{"formula": "CoNi3Cu3", "sg": "I4mm, no. 107", "xc": "N12", "mean density of states in a window of roughly ±0.2 eV centred on E_F [states/eV per atom]": 1.120, "spin polarisation of the electronic states near the Fermi level [%]": -66.59, "maximum local spin moment [μB]": 1.507}
{"formula": "Fe3Sn", "sg": "P63/mmc, no. 194", "case": "+0.5% biaxial strain in the (10-10) plane", "xc": "HSEsol", "mean density of states in a window of roughly ±0.2 eV centred on E_F [states/eV per atom]": 0.314, "spin polarisation of the electronic states near the Fermi level [%]": -21.76, "maximum local spin moment [μB]": 3.016, "experimental value": "unstrained Fe3Sn (P63/mmc): ordered moment 2.2 μB (for Fe, saturation magnetisation)"}